Calculated properties

NaCl-type ErAs (100)/cubic ScAuSn (100) stack
functional: r²SCAN+rVV10 with HSE06 band edges
remark: this method failed a lab check: a barrier's change between two metals on one substrate; 4f levels left out
electron Schottky barrier: 0.33 eV
hole Schottky barrier: -0.17 eV

film of orthorhombic Si2N2O (110) on cubic AlP (110)
functional: r²SCAN+rVV10
work of separation: 1.35 J/m2
shortest distance across the interface: 1.84 angstrom
interface dipole: 0.35 eV

ZrN (100)–1L MoSSe (Se side down) interface
functional: r²SCAN+rVV10
work of separation without relaxation: 1.026 J/m2
interlayer spacing at the contact: 3.00 angstrom
contact work function: 2.164 eV
vacuum level shift on adding the 2D layer: 2.530 eV

VZn3/GaN (10-10) Schottky junction
functional: r2SCAN meta-GGA
specific interface energy γ_i: 1.53 J/m2

film of rhombohedral MoS2 (0001) on cubic ZrO2 (111)
functional: r²SCAN+rVV10
work of separation: 0.35 J/m2
shortest distance across the interface: 3.05 angstrom
interface dipole: 0.08 eV

crystalline W gate electrode on a-ZrO2, interfacial oxygen 2 nm⁻²
functional: r2SCAN meta-GGA
remark: a learned potential made the glass; this method failed its lab check
eWF: 4.112 eV

film of cubic ZnSe (110) on cubic PbSe (100)
functional: r²SCAN+rVV10
work of separation: 0.30 J/m2
shortest distance across the interface: 2.50 angstrom
interface dipole: 0.57 eV

crystalline ScTaN2 gate electrode on a-Al2O3, interfacial oxygen 4.5 nm⁻²
functional: r2SCAN meta-GGA
remark: a learned potential made the glass
vacuum WF of the gate electrode with the dielectric removed: 5.261 eV

a-Ga0.6P0.4O1.9/GaN insulator-semiconductor interface
functional: dielectric-dependent PBE0
remark: a learned potential made the glass
calculated E_g of the dielectric: 7.233 eV

tetragonal Ca4As2O (001) on triclinic Fe3Al2Si3 (001)
functional: r²SCAN+rVV10 with HSE06 band edges
valence band discontinuity ΔE_v (positive if higher in the film): -0.29 eV
conduction band discontinuity ΔE_c (positive if higher in the film): 0.57 eV

Cm ScAl3N4(010) on monolayer WS2
functional: r²SCAN+rVV10
remark: an idealized interface; this method failed its lab check
ion-clamped inverse interfacial capacitance C_i⁻¹: 5.5 m²/F
frozen-ion interfacial contribution to the equivalent oxide thickness: 1.9 angstrom

Pd (111) bonded to B-terminated TiB2 (0001) (aluminium diboride type)
functional: r²SCAN+rVV10
metal–substrate distance: 1.94 angstrom

1L-WSi2N4/1L-W0.75Mo0.25Se2
functional: HSE06 with r²SCAN's spin-orbit shift
calculated band gap of the bottom layer: 1.741 eV
calculated band gap of the top layer: 2.730 eV

Bi0.5La0.5InO3/Ba0.5Sr0.5Sn0.25Ti0.75O3 heterojunction, pseudomorphic on PrScO3(001)
functional: a dielectric-dependent hybrid+SOC
valence band discontinuity ΔE_v (positive if higher in the first layer): 0.581 eV
calculated band gap of the first layer: 4.017 eV
calculated band gap of the second layer: 3.510 eV

largely disordered SrZr on amorphous HfO2 with 7 O/nm² between them
functional: r2SCAN meta-GGA
remark: a learned potential made the glass
vacuum WF of the gate electrode with the dielectric removed: 2.966 eV

TiTe2–1L MoSSe (S side down) interface
functional: r²SCAN+rVV10 with HSE06 band edges
remark: this method failed a lab check: a barrier's change between two contacts, against spectra
electron Schottky barrier: 0.631 eV
hole Schottky barrier: 1.316 eV

crystalline Ta3HfC4 gate electrode on a-HfO2, interfacial oxygen 2 nm⁻²
functional: r²SCAN with HSE06 band edges
remark: a learned potential made the glass; doubtful
hole Schottky barrier: 3.105 eV

Tl (10-10)–1L phosphorene interface
functional: r²SCAN+rVV10 with HSE06 band edges
remark: this method failed a lab check: a barrier's change between two contacts, against spectra
electron Schottky barrier: 0.307 eV
hole Schottky barrier: 1.211 eV

P213 RuSi(100) on P21/c Ba3As14(001)
functional: r²SCAN+rVV10
work of separation: 1.28 J/m2
shortest distance across the interface: 2.39 angstrom
interface dipole: -0.10 eV

Ni2Si/Si (001) Schottky junction, with segregated Sb
functional: r²SCAN with HSE06 band edges
remark: this method failed its lab check
electron Schottky barrier: 0.33 eV
hole Schottky barrier: 0.79 eV

a-Pr0.7Ga0.3O1.5/Ge insulator-semiconductor interface
functional: dielectric-dependent PBE0
remark: a learned potential made the glass; this method failed its lab check; 4f levels left out
calculated E_g of the dielectric: 5.153 eV

film of tetragonal Ni2B (101) on tetragonal YSi2 (001)
functional: r²SCAN+rVV10
work of separation: 4.44 J/m2
shortest distance across the interface: 2.11 angstrom
work function of the film minus that of the substrate: 0.48 eV

AgAlSe2 (I-42d)
functional: HSE06 hybrid DFT
calculated band-gap energy with spin-orbit effects included: 2.32 eV
measured: band gap = 2.7 eV (powder, diffuse reflectance)

film of hexagonal Nb3Se4 (10-10) on ferroelectric orthorhombic ZrO2 (100)
functional: r²SCAN+rVV10
remark: this method failed a lab check: work of separation
work of separation: 1.13 J/m2

Cr (110) bonded to ScN (001) (rock salt type)
functional: r²SCAN+rVV10
metal–substrate distance: 1.60 angstrom

film of tetragonal TaP (101) on zircon-type HfSiO4 (100)
functional: r²SCAN+rVV10
shortest distance across the interface: 2.10 angstrom
interface dipole: 0.29 eV

film of orthorhombic TiGe2 (111) on tetragonal HgCdTe2 (100) [zincblende (110)]
functional: r²SCAN+rVV10
remark: this method failed a lab check: work of separation
work of separation: 0.61 J/m2

RuAl (110) bonded to K-terminated KMgF3 (001) (cubic perovskite type)
functional: r²SCAN+rVV10
remark: the interface didn't stay intact; this method failed a lab check: a work of adhesion's change between two substrates
work of separation: 0.34 J/m2
adhesion energy W_ad (capped at twice the metal's surface energy): 0.34 J/m2
angle of contact: 151 °

CuAu (101) bonded to TiO2-terminated BaTiO3 (001) (cubic perovskite type)
functional: r²SCAN+rVV10
remark: this method failed a lab check: a work of adhesion's change between two substrates
work of separation: 1.16 J/m2
adhesion energy W_ad (capped at twice the metal's surface energy): 1.16 J/m2
angle of contact: 100 °

monoclinic Y2Si2O7 (110) on GaSe (0001) (P63/mmc)
functional: r²SCAN+rVV10 with HSE06 band edges
valence band discontinuity ΔE_v (positive if higher in the film): -1.71 eV
conduction band discontinuity ΔE_c (positive if higher in the film): 3.12 eV

Cd (0001) bonded to Li2O (110) (antifluorite type)
functional: r²SCAN+rVV10 with HSE06 band edges
electron Schottky barrier: 3.09 eV

SrTiO3/La0.5Bi0.5Sc0.5Lu0.5O3 on BaTiO3(001)
functional: a dielectric-dependent hybrid+SOC
remark: this method failed a lab check: barrier for electrons
conduction band discontinuity ΔE_c (positive if higher in the second layer): 1.083 eV